According to PET-OMat-S (machine-learned potential), FeCo2Ni2 [I4/mmm] has an average volume per atom of 11.0 Å3/atom. According to DFT (PBEsol), NaCl-type stannous sulfide has an average volume per atom of 23.5 Å3/atom. Experimentally, SnS (Fm-3m) has a volume of 24.39 Å³/atom (diffraction). According to MACE-MPA-0 (machine-learned potential), double perovskite Sr2CoReO6 (remark: not the ground state) has an average volume per atom of 12.9 Å3/atom. In experiments on it, the volume is 12.30 Å³/atom (diffraction). According to DFT (PBEsol), ZrTiSi4 [F222] has an average volume per atom of 15.1 Å3/atom. According to SevenNet-0 (machine-learned potential), Sc2GaAlN4 [P3m1] has an average volume per atom of 12.9 Å3/atom. At the DFT (PBEsol) level, InSb (indium monoantimonide) shows an average volume per atom of 34.3 Å3/atom. Experiment gives it a volume of 33.85 Å³/atom (diffraction). At the PET-MAD-S 1.6 (machine-learned potential) level, AgMg2GaS4 [Pmn21] shows an average volume per atom of 22.2 Å3/atom. At the MACE-MPA-0 (machine-learned potential) level, KAgLi2Ta2Nb2O12 [R3] shows an average volume per atom of 12.5 Å3/atom. According to DFT (PBE), ZnSnN2 (zinc tin nitride) [P-6m2] has an average volume per atom of 13.2 Å3/atom. According to PET-OMAD-S (machine-learned potential), PdPt3As8 [R-3] has an average volume per atom of 17.9 Å3/atom. According to MACE-MPA-0+D3(BJ) (machine-learned potential), WMoTe4 [Cm] has an average volume per atom of 24.9 Å3/atom. According to PET-MAD-S 1.6 (machine-learned potential), HfTiC2 [R-3m] has an average volume per atom of 11.4 Å3/atom. According to DFT (LDA), wurtzite ZnS [P63mc] has an average volume per atom of 18.5 Å3/atom. Measurements on it find a volume of 19.81 Å³/atom (diffraction). According to DFT (PBEsol), GaAl2Sb3 [Cm] has an average volume per atom of 29.1 Å3/atom. According to DFT (PBEsol), Mg2ZnSi2GeP6 [Cm] has an average volume per atom of 20.8 Å3/atom. At the MACE-MPA-0 (machine-learned potential) level, Mo3TlTe3 [P63/m] shows an average volume per atom of 27.3 Å3/atom. Experimentally, Mo3TlTe3 (P63/m) has a volume of 25.20 Å³/atom (diffraction). At the PET-OMat-S (machine-learned potential) level, Pb2SeS [P4/mmm] shows an average volume per atom of 28.6 Å3/atom. At the DFT (LDA) level, rocksalt indium(II) selenide [Fm-3m] shows an average volume per atom of 23.9 Å3/atom. At the DFT (PBEsol) level, Ta2TiVO8 [Cm] shows an average volume per atom of 12.7 Å3/atom. According to DFT (PBEsol), manganosite (manganous oxide) (remark: not the ground state) has an average volume per atom of 10.2 Å3/atom. Measurements on MnO (Fm-3m) find a volume of 10.98 Å³/atom (diffraction). At the DFT (r2SCAN) level, antifluorite dicalcium silicide shows an average volume per atom of 30.7 Å3/atom. According to DFT (PBEsol), Au3Cu [P4/mmm] has an average volume per atom of 15.6 Å3/atom. When Au3Cu (Pm-3m) is measured, the volume is 17.07 Å³/atom (diffraction). According to SevenNet-l3i5 (machine-learned potential), LuOF [R-3m] has an average volume per atom of 12.4 Å3/atom. According to DFT (PBEsol), Ga4As3P [P-43m] has an average volume per atom of 22.0 Å3/atom. According to DFT (PBEsol), thortveitite-type In2Ge2O7 [C2/m] has an average volume per atom of 13.0 Å3/atom. When In2Ge2O7 (C2/m) is measured, the volume is 12.73 Å³/atom (300 K, diffraction). At the PBE+D3(BJ) level, W3MoS7Te [Cm] shows an average volume per atom of 18.4 Å3/atom. According to DFT (PBE), Cu3AgIn3Sn [Pmm2] has an average volume per atom of 19.4 Å3/atom. At the PET-MAD-S 1.6 (machine-learned potential) level, IrSe2 [C2/m] shows an average volume per atom of 19.6 Å3/atom. When IrSe2 (Pnma) is measured, the volume is 19.35 Å³/atom (diffraction). According to PBE+D3(BJ), Sn2SSe3 [Cm] has an average volume per atom of 24.8 Å3/atom. At the PET-OMAD-S (machine-learned potential) level, KNa3Cu4Mo4N8 [I-4m2] shows an average volume per atom of 15.0 Å3/atom. According to DFT (PBEsol), YScAlInN4 [Pmm2] has an average volume per atom of 11.8 Å3/atom. At the MACE-MPA-0 (machine-learned potential) level, BaSrTi2O6 [Amm2] shows an average volume per atom of 12.9 Å3/atom.